formula & space group & system & theory & remark & result & experimental value \\
\hline
Sr3ZnTa2O9 & P-3m1 & (10-10) surface & r²SCAN & may be polar & specific surface energy 1.77 J/m^2 & - \\
BiSc7In24S48 & R3 & - & r2SCANh & - & formation energy -1.05 eV/atom & - \\
monoclinic Al5As3Se3 & Cm, #8 & - & r2SCAN+rVV10 & - & magnetization M 0.00 Bohr magnetons per atom & - \\
orthorhombic YSBr & Pmmn, #59 & - & optB86b-vdW & - & theoretical density 3.84 g/cm^3; energy relative to competing phases 3 meV/atom & density = 3.79 g/cm³ (FeOCl type, X-ray density) \\
bixbyite indium oxide & Ia-3, #206 & nonmagnetic calculation & r²SCAN & - & theoretical density 7.04 g/cm^3; energy of cohesion 4.51 eV/atom & In2O3 (D5_3, Ia-3): density = 7.179 g/cm³; In2O3 (Ia-3): cohesive energy = 4.46 eV per atom (heats of formation) \\
mcbirneyite (copper(II) orthovanadate) & - & - & r²SCAN & - & magnetization M 0.00 Bohr magnetons per atom & - \\
cubic Mn2VGa & Fm-3m, #225 & - & r²SCAN & - & magnetization M 1.11 Bohr magnetons per atom & saturation moment per atom = 0.45 μB (polycrystal, 5 K, SQUID VSM magnetisation) \\
orthorhombic YMg4Rh & Pmma, #51 & - & r2SCAN+rVV10 & - & magnetization M 0.00 Bohr magnetons per atom & - \\
BiIr2O6 & P-31m & - & r2SCAN+rVV10 & - & magnetization M 0.00 Bohr magnetons per atom & - \\
monoclinic palladium sulfite (100) & P21/m, #11 & - & RPBE & - & RPBE-calculated hydrogen adsorption energy ΔE_H* 0.74 eV & - \\
SmNi2Sn2 & P21/m & (101) surface, no spin & r²SCAN & - & work function 3.54 eV & - \\
BeAl2SiN4 & I-42m & (110) surface & HSE06, as a correction to r2SCAN & from the mean of two faces 1.2 eV apart & electron affinity χ calculated with HSE06 2.49 eV; HSE06 ionization potential of the most stable surface 7.18 eV & - \\